Calculated properties

## Yb2AuSb (space group #225), no spin
PBE results
volume: 25.7 Å³/atom

## YFeH3 (space group #221)
PBE results
volume: 8.8 Å³/atom

## Cs4CaCr3I12 (space group #204)
r2SCAN results
volume: 40.9 Å³/atom

## P2O5 (space group #8)
r2SCAN+rVV10 results
volume: 11.4 Å³/atom
measured: P2O5 (Pnma): volume 11.69 Å³/atom (diffraction)

## K2FeIO6 (space group R3)
r2SCAN results
volume: 14.8 Å³/atom

## BeCN2 (space group #166)
r2SCAN+rVV10 results
volume: 8.1 Å³/atom

## K2ZnO2 (space group #139)
PBE results
volume: 21.1 Å³/atom

## ScMn2Co3 (space group #160)
r2SCAN results
volume: 13.6 Å³/atom

## elpasolite Cs2KAlF6
r2SCAN0 results
volume: 17.2 Å³/atom

## NaAgTa2O6 (space group #148)
r2SCAN results
volume: 13.2 Å³/atom

## MnPdAc2O6 (space group #148)
r2SCAN+U results
volume: 13.1 Å³/atom

## Pt3Ag3In8Al4 (space group #123)
r2SCAN results
volume: 21.2 Å³/atom

## Mn4Rh (space group I4/m)
r2SCAN results
volume: 14.1 Å³/atom

## Sr4Fe2Ti2O11 (space group #65)
r2SCAN+U results
volume: 12.5 Å³/atom

## CuNiO2 (space group #5)
r2SCAN results
volume: 9.4 Å³/atom

## Cs3PtI (space group #161)
r2SCAN+rVV10 results
volume: 51.2 Å³/atom

## RbBiF6 (space group #148)
HSE06 results
volume: 27.5 Å³/atom

## BaEu2ZnO5 (space group #71)
r2SCAN results
volume: 14.5 Å³/atom
measured: BaEu2ZnO5 (Pnma): volume 14.48 Å³/atom (diffraction)

## fluorite CdF2 (space group #225)
r2SCAN0 results
volume: 12.8 Å³/atom
measured: volume 13.03 Å³/atom (diffraction)

## Mg2ZnN2 (space group #15)
r2SCAN results
volume: 11.6 Å³/atom

## AlPS4 (space group #112)
r2SCAN+rVV10 results
volume: 26.4 Å³/atom
measured: AlPS4 (P222): volume 23.99 Å³/atom (diffraction)

## calcite-type AlBO3
PBEsol results
volume: 7.9 Å³/atom
measured: volume 7.91 Å³/atom (diffraction)

## LaBiIrO6 (space group #7)
r2SCAN results
volume: 14.3 Å³/atom

## Li4TiO4 (space group #23)
r2SCANh results
volume: 10.5 Å³/atom